First-principles data

HSE run on tetragonal SnF4 [I41md, #109] finished: theoretical minimum direct band gap = 5.403 eV
r²SCAN run on tetragonal Cu3Sc3SiSe8 [P-4, #81] finished: theoretical minimum direct band gap = 1.554 eV
r²SCAN run on tetragonal Si3GeSn2 [I-4m2, #119], ε_biax = +2% in the (001) plane finished: theoretical minimum direct band gap = 0.224 eV
HSE run on rhombohedral ordered In0.8Al0.2As [R3m, #160] finished: theoretical minimum direct band gap = 0.710 eV, directionally averaged hole effective mass (harmonic mean) = 0.110 m_e
r2SCAN0 run on cubic BAs, shear strain of +2.25% between the [110] and [001] directions finished: theoretical minimum direct band gap = 4.538 eV [experiment: unstrained BAs (zinc blende, F-43m): smallest direct gap = 4.12 eV (300 K, spectroscopic ellipsometry)]
r2SCAN0+SOC run on Y2LuAlO6 [R-3], +2% biaxial strain in the (10-10) plane finished: theoretical minimum direct band gap = 7.014 eV
GGA-PBEsol run on hexagonal CaZnOS [P63mc, #186] finished: theoretical minimum direct band gap = 2.753 eV [experiment: band gap = 4.27 eV (powder, diffuse reflectance)]
DD-RSH-CAM run on tetragonal KCaAs [P4/nmm, #129], keeping the KCaP lattice finished: theoretical minimum direct band gap = 2.834 eV
r²SCAN run on monoclinic MgAgGaTe3 [Cm, #8] finished: theoretical minimum direct band gap = 0.618 eV
M05 run on rhombohedral CsTlO2 [R-3m, #166] finished: theoretical minimum direct band gap = 3.492 eV
HSE run on rhombohedral LaSF [R-3m, #166] finished: theoretical minimum direct band gap = 4.076 eV [experiment: LaSF (tetragonal, PbFCl type, P4/nmm): optical gap = 3.0 eV (diffuse reflectance)]
HSE run on cubic LiTaPtZn [F-43m, #216] finished: theoretical minimum direct band gap = 1.635 eV